Simulation summary

Cu2Ga2O5 (P-1) by DFT (r2SCAN) -> formation energy -1.5 eV per atom
CoFeVO5 (Cmc2_1) by r2SCAN+U -> volume 13 Å³ per atom
CuSnO3 (copper metastannate) (Cc) by r2SCAN+rVV10 -> volume 11 Å³ per atom
GdBiO3 (P63/mmc) by hybrid DFT (HSE06) -> calculated least direct gap 2.57 eV; vs measured: GdBiO3 (fluorite-type cubic, Fm-3m): band gap 2.25 eV (powder, UV-Vis diffuse reflectance)
Y2BeSi2 (C2/m) by DFT (r2SCAN) -> volume 19 Å³ per atom
PtAlNbO6 (P-42_1m) by DFT (r2SCAN) -> formation energy -2.2 eV per atom
Ti6Fe7Zn5 (P-3m1) by DFT (r2SCAN) -> volume 14 Å³ per atom
Ni2O(OH)2 (R-3m) by r2SCAN+U+rVV10 -> volume 8 Å³ per atom